Simulation summary

| crystal | symmetry | case | experiment | method | remark | result |
|---|---|---|---|---|---|---|
| BiNbO4 | P2/c | - | BiNbO4 (phase not stated): band gap = 2.6 eV | DSH | - | computed band gap 3.8 eV |
| molybdenum tin platinum sulfide (MoSnPtS<sub>6</sub>) | No. 156 | - | - | MS0 | - | density of states within about 0.2 eV of the Fermi energy 0.168 states/eV per atom |
| intermetallic Sc<sub>5</sub>RhPd<sub>4</sub> | No. 123 | - | - | DFT-r2SCAN | - | computed band gap 0.0 eV |
| C<sub>5</sub>FeO<sub>5</sub> | No. 15 | - | - | r²SCAN0 | - | computed direct gap E<sub>g</sub>,dir 5.878 eV |
| magnesium wolframate (MgWO<sub>4</sub>) | No. 88 | - | - | DFT-r2SCAN | - | CBM effective mass 1.37 m0 |
| NiGeO<sub>3</sub> | No. 63 | - | - | rigid-ion Morse (force field) | - | average volume per atom 9 A^3/atom |
| NaAlGeSe4 | I-4 | on the lattice of AgAlGeSe4 | - | HSEsol | - | computed direct gap E<sub>g</sub>,dir 3.057 eV |
| barium cadmium oxide (Ba<sub>2</sub>CdO<sub>3</sub>) | No. 139 | on the lattice of Sr2CdO3 | - | DFT-PBEsol | doubtful | CBM effective mass 0.59 m0 |
| Hf<sub>3</sub>SnSe<sub>3</sub>Te<sub>5</sub> | No. 156 | at 3 GPa | - | HSE06+D3(BJ) | - | computed band gap 0.0 eV |
| C<sub>30</sub>H<sub>12</sub>O<sub>4</sub> | No. 2 | - | volume = 9.88 Å³/atom (298 K, diffraction) | HSE06+D3 | - | average volume per atom 10 A^3/atom |
| AgCo4 | I4/m | +1.5% biaxial strain in the (001) plane | - | DFT (LDA) | - | density of states within about 0.2 eV of the Fermi energy 1.009 states/eV per atom; spin polarisation near the Fermi level -67.96 %; highest spin magnetic moment among all atomic sites 1.624 Bohr magnetons |
| Ge<sub>2</sub>TeSe<sub>6</sub> | No. 12 | -0.8% biaxial strain in the (010) plane | - | OFR2 | - | computed band gap 0.0 eV |
| intermetallic MgRh<sub>4</sub>CoGa<sub>2</sub> | No. 123 | - | - | HISS | - | density of states within about 0.2 eV of the Fermi energy 0.242 states/eV per atom; spin polarisation near the Fermi level -0.68 %; highest spin magnetic moment among all atomic sites 2.529 Bohr magnetons |
| intermetallic Sr<sub>2</sub>AuZn | No. 11 | -1.5% biaxial strain in the (001) plane | - | DFT-PBEsol | - | average volume per atom 29 A^3/atom |
| Mg<sub>8</sub>Pt<sub>4</sub>Pd<sub>2</sub>ZnIn | No. 10 | - | - | PET-MAD-S 1.6 (machine-learned potential) | - | formation energy per atom -0.7 eV per atom |
| intermetallic Ta<sub>2</sub>MoIr<sub>8</sub>Ni | No. 156 | - | - | DFT-PBEsol | - | formation energy per atom -0.1 eV per atom |